DFT results

crystal	space group	system	method	result	experiment
GeIBr	P3m1	-	HSE06+D3	ΔE_f -0.43 eV/atom	-
YRh₂B₂C	I4/mmm	-	r2SCAN meta-GGA	net magnetic moment μ 0.00 μB/atom	-
L11 PdAg	R-3m	-	r2SCAN meta-GGA	mean atomic volume 16.0 Å^3/atom	-
CaTa₄O₁₁(112̄0) surface	P6₃22	-	r2SCAN meta-GGA	specific surface energy 1.05 J/m2	-
Ti₆ON(112̄2) surface	P3̄1c	-	r2SCAN meta-GGA	specific surface energy 2.01 J/m2	-
BaN	C2/m	-	r2SCAN with the coupling to phonons	γ (r2SCAN, with SOC correction if any) 5.76 mJ/(mol K²)	-
CdAl₄Sb₄S	I4̄	temperature: 300	Boltzmann equation in r2SCAN+rVV10	average κ_L at 300 K (BTE, r2SCAN) 6.60 W/m-K; lowest directional κ_L at 300 K (r2SCAN, phonon BTE) 5.77 W/m-K; lattice thermal conductivity anisotropy ratio κ_max/κ_min at 300 K (BTE, r2SCAN) 1.22; mean relative spectral width of the phonon modes at 300 K from Boltzmann transport theory at the r²SCAN level 0.91 %; proportion of κ_L due to wave-like phonon tunnelling at 300 K (Boltzmann equation, r2SCAN) 0.95 %	-
Na₂ZnSn₃	Cm	-	r2SCAN meta-GGA	D_calc 4.96 g/cm^3; energy relative to competing phases 24 meV atom⁻¹; crystal binding energy relative to isolated atoms 2.40 eV/atom; total DOS at the Fermi energy 0.20 per eV per atom	-
La₄N₃F(201) surface	Cmmm	-	r2SCAN meta-GGA	work function Φ 2.07 eV	-
tin(IV) sulfide	Fd3̄m	-	r2SCAN meta-GGA	r2SCAN-BTE κ_l ∥ a at 300 K 6.50 W/m-K; BTE-calculated b-direction phonon thermal conductivity κ_ph at 300 K in r2SCAN 6.50 W/m-K; lattice thermal conductivity κ_L in the c direction at 300 K from the phonon BTE with the r2SCAN functional 6.50 W/m-K; phonon mean-free-path at a normalised accumulated thermal conductivity of 0.5 at 300 K (Peierls–Boltzmann equation, r²SCAN) 107.3 nm; lattice contribution to the thermal conductivity at 300 K (directional average, single isotope per element, r2SCAN + BTE) 6.64 W/m-K; four-phonon contribution to the total scattering rate of heat-carrying phonons at 300 K (BTE, r2SCAN) 4.0 %	SnS2 (P-3m1): thermal conductivity 3.45 W/(m K) (nanostructure, 16 nm, in the basal plane, 295 K, microfabricated thermoelectric measurement platform)
B2 ScRh	Pm-3m	-	r2SCAN meta-GGA	mean atomic volume 16.5 Å^3/atom	volume 16.45 Å³/atom (diffraction)
scheelite-type sodium cerium molybdate	I4̄	-	r2SCAN+U	frequency of the highest optical mode at q = 0 neglecting LO–TO splitting 899 cm-1; relative contribution of the strongest band to the total infrared intensity 31 %; integrated intensity of the strongest infrared band 3195 km/mol per formula unit; total IR intensity per unit volume 62.19 km/mol per Å³; frequency ω of the phonon with the highest infrared intensity 789 cm-1	-
LiFe₆Ge₆	P6/mmm	-	r2SCAN meta-GGA	D_calc 7.31 g/cm^3; energy relative to competing phases 3 meV atom⁻¹; crystal binding energy relative to isolated atoms 4.16 eV/atom; total DOS at the Fermi energy 0.41 per eV per atom	LiFe6Ge6 (hexagonal, P6/mmm): density 7.21 g/cm³ (directly measured, not X-ray density)
211 MAX phase vanadium aluminum carbide	-	-	r2SCAN, intrinsic part, bands filled at 300 K	SHC for spin along the spin-current direction (r2SCAN) 75 ħ/e S/cm; intrinsic spin Hall conductivity calculated with r²SCAN -116 ħ/e S/cm	-
CaIr2GaSi	P4/nmm	-	r2SCAN meta-GGA	mean atomic volume 17.2 Å^3/atom	-
La4Ti3O12	R-3	(0001) surface	r2SCAN+rVV10	specific surface energy 1.16 J/m2	-
CsZnI₃(100) surface	Cmc2₁	-	r2SCAN+rVV10	specific surface energy 0.25 J/m2	-
BaBi₂O₄	C2/m	-	r2SCAN+rVV10	LTC in the direction of easiest heat flow at 300 K from the phonon Boltzmann equation at the r2SCAN level 5.07 W/m-K	-
AgHgAsO₄	Fdd2	-	r2SCAN+rVV10	elastic shear modulus 13 GPa; Young's modulus 37 GPa	-
Ba₆BiP₃	Pmn2₁	-	r2SCAN+rVV10	D_calc 4.60 g/cm^3; energy relative to competing phases 34 meV atom⁻¹; crystal binding energy relative to isolated atoms 3.86 eV/atom	-
Ga4BiSb3	P-43m	-	r2SCAN+rVV10	net magnetic moment μ 0.00 μB/atom	-
MgAg₃Sn	P2₁/m	-	r2SCAN, from the Fermi surface	⟨ħω_p⟩ 5.34 eV	-
VIrBe4	F-43m	-	r2SCAN meta-GGA	D_calc 8.05 g/cm^3; energy relative to competing phases -37 meV atom⁻¹; crystal binding energy relative to isolated atoms 5.02 eV/atom; total DOS at the Fermi energy 0.48 per eV per atom	-
SrMg₂O₃	P3̄m1	-	r2SCAN meta-GGA	incompressibility 130 GPa	-